Computed values

[optB88-vdW] Pb₄SSe₂Te in P2/m, -0.8% biaxial strain in the (001) plane: strain energy = 0.837 meV per atom, direction-averaged in-plane stress σip (positive for tension) = -0.552 GPa
[SevenNet-l3i5 (machine-learned potential)] LaGaOS₂ in Pca2₁: formation enthalpy = -1.9 eV atom⁻¹
[TASK] InGaAl₂P₂Sb₂ in P2, +2.4% biaxial strain in the (001) plane: calculated energy gap = 0.9 eV
[r2SCAN] TiNb₃Pd₈ in Immm: mean nearest-neighbour (NN) distance of titanium for a coordination number of 10 = 2.755 Å
[r2SCAN] CsRbCa₂Sb₂ in P4mm (remark: without LO-TO splitting): highest phonon wavenumber at q = 0 (without LO–TO splitting) = 196 cm⁻¹
[HSE06] LaTaO4 in Cmc21, +1.5% biaxial strain in the (100) plane (remark: without LO-TO splitting): highest phonon wavenumber at q = 0 (without LO–TO splitting) = 837 cm⁻¹; vs observed: unstrained LaTaO4 (P21/c): highest zone-centre phonon 832 cm⁻¹ (polycrystal, 97.5% dense, infrared reflectivity fit)
[PBEsol] Mg₂SeTe in R-3m: elastic constant C13 = 32.96 GPa, elastic constant C33 = 104.3 GPa, elastic constant C44 = 39.04 GPa, Voigt-Reuss-Hill Poisson ratio ν_VRH = 0.228, longitudinal wave velocity of the polycrystalline aggregate = 4.810 km/s, polycrystalline transverse sound velocity = 2.854 km/s
[HSE06] zinc-blende AlSb, +0.8% biaxial strain in the (110) plane: calculated lowest direct band-gap energy E_dir = 2.050 eV; vs observed: unstrained AlSb (F-43m): smallest direct gap 2.3 eV (300 K)
[PBEsol] Cd₃Zn₂Se₂Te₃ in Imm2, +1% biaxial strain in the (010) plane: strain energy = 1.445 meV per atom, direction-averaged in-plane stress σip (positive for tension) = 0.795 GPa
[PBEsol] MgGeN2 in R3m, +1% uniaxial strain along [0001], other dimensions held: strain energy = 1.059 meV per atom, axial stress under uniaxial loading (tensile positive) = 2.913 GPa
[r2SCAN] KAlSi in P6₃/mmc: calculated energy gap = 0.6 eV
[r2SCAN+D3(BJ)-ATM] Sc4Rh4Te3S in P-43m: hole effective mass mh* harmonically averaged over directions = 0.191 m_0, mixing energy relative to ScRhTe and ScRhS in the F-43m structure = 34.98 meV per atom